First-principles data

DFT (PBEsol) predicts that Zr3Pd2InN (Fd-3m) has a bulk modulus K of 167 GPa.

DFT (r2SCAN) gives Pb$_{2}$ZnTeF$_{4}$ (Pmn2$_{1}$, orthorhombic) a bulk modulus K of 46 GPa.

DFT (r2SCAN) predicts that KB$_{4}$CN$_{3}$ (Pmm2, orthorhombic) has a bulk modulus K of 95 GPa.

r2SCAN+rVV10 gives Y2SeS2 (Immm) a bulk modulus K of 56 GPa.

DFT (r2SCAN) gives HoNi4Tl (F-43m) a bulk modulus K of 149 GPa.

DFT (PBEsol) predicts that Cu$_{12}$AsSe$_{3}$S$_{2}$ (P$\bar{1}$, triclinic) has a bulk modulus K of 64 GPa.

r2SCAN+rVV10 gives Ca$_{6}$Bi$_{2}$S$_{3}$ (C2/m, monoclinic) a bulk modulus K of 38 GPa.

r2SCAN+U gives Ba15Cu8CdW8O48 (P-4m2) a bulk modulus K of 126 GPa.

DFT (r2SCAN) predicts that CsMg$_{2}$Rh$_{8}$Ge$_{2}$As$_{3}$ (P4/mmm, tetragonal) has a bulk modulus K of 84 GPa.

r2SCAN+rVV10 gives Ca$_{4}$PBr$_{5}$ (C2/m, monoclinic) a bulk modulus K of 26 GPa.

r2SCAN+rVV10 gives Mg$_{4}$TeSe$_{3}$ (P$\bar{4}$3m, cubic) a bulk modulus K of 47 GPa.

r2SCAN+U gives MgZnMnO4 (P4122) a bulk modulus K of 177 GPa.

Experimentally, Bi2O3 (alpha, monoclinic, P21/c) has a bulk modulus of 85.4 GPa (powder, 300 K, high-pressure synchrotron XRD). DFT (r2SCAN) predicts that bismuth(III) oxide (R$\bar{3}$, rhombohedral) has a bulk modulus K of 32 GPa.

DFT (PBEsol) predicts that Hf$_{2}$Ni$_{2}$Sn (P4$_{2}$/mnm, tetragonal) has a bulk modulus K of 156 GPa.

DFT (r2SCAN) predicts that WReAlSi (P4/nmm, tetragonal) has a bulk modulus K of 247 GPa.

DFT (r2SCAN) predicts that CsSc$_{2}$Te$_{2}$ (I4/mmm, tetragonal) has a bulk modulus K of 26 GPa.

DFT (r2SCAN) gives Cd$_{2}$ZnBeSe$_{4}$ (Pmn2$_{1}$, orthorhombic) a bulk modulus K of 60 GPa.

DFT (r2SCAN) predicts that Zn$_{3}$GaN$_{3}$ (R3m, rhombohedral) has a bulk modulus K of 161 GPa.

r2SCAN+rVV10 predicts that CdIn$_{6}$SnTe$_{8}$Se$_{4}$ (P1, triclinic) has a bulk modulus K of 24 GPa.

DFT (r2SCAN) predicts that RbNa$_{2}$ (P6$_{3}$/mmc, hexagonal) has a bulk modulus K of 5 GPa.

DFT (r2SCAN) gives KNaTa$_{2}$O$_{6}$ (Fm$\bar{3}$m, cubic) a bulk modulus K of 211 GPa.

r2SCAN+rVV10 gives Cu₂HgSnTe₃S (Cm) a bulk modulus K of 56 GPa.

DFT (r2SCAN) gives CaTh(AsO$_{4}$)(PO$_{4}$) (I$\bar{4}$m2, tetragonal) a bulk modulus K of 127 GPa.

DFT (r2SCAN) gives Nb$_{3}$VO$_{10}$ (P2$_{1}$/c, monoclinic) a bulk modulus K of 120 GPa.